Simulation summary

1. CoMn3LuB (P6/mmm): r2SCAN net magnetization 1.66 μ_B/atom
2. CsBrF6 (R-3): r2SCAN+rVV10 density ρ 3.99 g/cm^3, energy above the lowest-energy combination of other phases -76 meV per atom, atomization energy per atom 2.59 eV per atom
3. Ta3LuB8 (P6/mmm): r2SCAN ΔE_f -0.77 eV per atom
4. Ir3Rh4Mn2Li11O20 (P-1): r2SCAN+U cell volume per atom 9.3 Å³ per atom
5. Au2Pd3Ni2O8 (P-1): r2SCAN+U ΔE_f -0.64 eV per atom
6. FeMgRbF6 (Ima2): r2SCAN+U cell volume per atom 15.3 Å³ per atom
7. ThBaO3 (Imma): r2SCAN cell volume per atom 18.3 Å³ per atom; vs observed: ThBaO3 (Pm-3m): volume 17.98 Å³/atom (diffraction)
8. RuCeB2 (Pnma): r2SCAN cell volume per atom 12.8 Å³ per atom
9. Rh7Ba8 (Pm-3m): r2SCAN cell volume per atom 28.2 Å³ per atom
10. TlTcO4 (I41/a): DD-r2SCANH with spin-orbit coupling theoretical energy gap 4.01 eV
11. Cu4BaS3 (Cmcm): r2SCAN+rVV10 net magnetization 0.00 μ_B/atom
12. Zn2RhMn (Fm-3m): r2SCAN density ρ 8.80 g/cm^3, energy above the lowest-energy combination of other phases -4 meV per atom, atomization energy per atom 3.28 eV per atom, N(E_F) 0.28 per eV per atom
13. double perovskite CaBa2TeO6: HSE06 theoretical lowest direct bandgap 5.36 eV, theoretical band-gap energy (incl. SOC) 5.36 eV, density ρ 6.03 g/cm^3, energy above the lowest-energy combination of other phases -76 meV per atom; vs observed: density 6.04 g/cm³ (perovskite-type, X-ray density)
14. elpasolite LaNaCs2Cl6 (Fm-3m): r2SCAN+rVV10 net magnetization 0.00 μ_B/atom
15. NbBaS3 (P6_3/mmc): r2SCAN cell volume per atom 23.7 Å³ per atom
16. HgAg2Se2 (P-3m1): r2SCAN+rVV10 density ρ 8.64 g/cm^3, energy above the lowest-energy combination of other phases 85 meV per atom, atomization energy per atom 2.59 eV per atom, N(E_F) 0.15 per eV per atom